Computed values

Crystal & Space group & System & measured & Theory & Remark & Result \\
\hline
TlSbF$_{4}$ & C2 & - & TlSbF4 (P21/c): volume = 18.04 Å³/atom (diffraction) & GGA-PBEsol & - & volume 19.2 Å³/atom \\
SiCl$_{2}$F$_{3}$I & Cmce & at p = 2 GPa & - & r2SCAN+D3(BJ) & - & lattice constant a 6.100 Å; lattice constant b 8.185 Å; lattice constant c 22.46 Å; density 3.351 g/cm³; mean distance to the nearest neighbour 1.953 Å; shortest distance from Cl to its first shell of neighbours 2.477 Å \\
CaCoNiSi$_{2}$ & P4$_{2}$/mmc & - & - & GGA-PBEsol & - & volume 14.7 Å³/atom \\
Fe$_{5}$Pt$_{4}$Ni & P4/mmm & +1.5% axial strain in the [001] direction & - & GGA-PBEsol & - & magnetic moment 1.61 μB/atom \\
NbSeSH & R3m & -3% axial strain in the [11-20] direction & - & AM05 & - & hole mass (harmonic mean over directions) 0.768 m_e \\
Sc$_{2}$FeCo$_{3}$ & R-3m & - & - & r2SCAN meta-GGA & doubtful & bulk modulus 138 GPa \\
GeSb$_{2}$S$_{4}$ & R-3m & - & - & rev-vdW-DF2 & - & volume 22.3 Å³/atom \\
In2Al2PAs3 & P3m1 & - & - & HSE06 hybrid DFT & doubtful: it includes the strain energy of another functional's geometry & formation energy -0.47 eV/atom \\
LiMgPdSn & P4/nmm & - & - & GGA-PBEsol & - & density of states within about 0.4 eV of the Fermi level 0.295 states/eV per atom; energy relative to the F-43m order 66.12 meV/atom \\
TaTiW$_{4}$ & C2/m & - & - & WC & - & density of states within about 0.2 eV of the Fermi level 0.667 states/eV per atom \\
Pb$_{2}$Hg$_{3}$SSe$_{4}$ & R3m & - & - & DFT-LDA & - & hole mass (harmonic mean over directions) 0.612 m_e \\
ordered FeCu$_{2}$In$_{0.5}$Ga$_{0.5}$ & P4/mmm & - & - & r2SCAN meta-GGA & - & magnetic moment 0.71 μB/atom \\
Nb$_{5}$Cr & Cmmm & - & - & GGA-PBEsol & - & density of states within about 0.2 eV of the Fermi level 1.271 states/eV per atom \\
Zn$_{2}$HgP$_{6}$F$_{6}$ & C2/m & - & - & rVV10 & doubtful & hole mass (harmonic mean over directions) 1.594 m_e \\
YZnSn & P6$_{3}$/mmc & - & - & PET-OMAD-S (machine-learned potential) & - & formation energy -0.67 eV/atom \\
Hf$_{2}$Pt$_{3}$Mn$_{3}$ & Pmmm & - & - & GGA-PBEsol & - & magnetic moment 1.08 μB/atom \\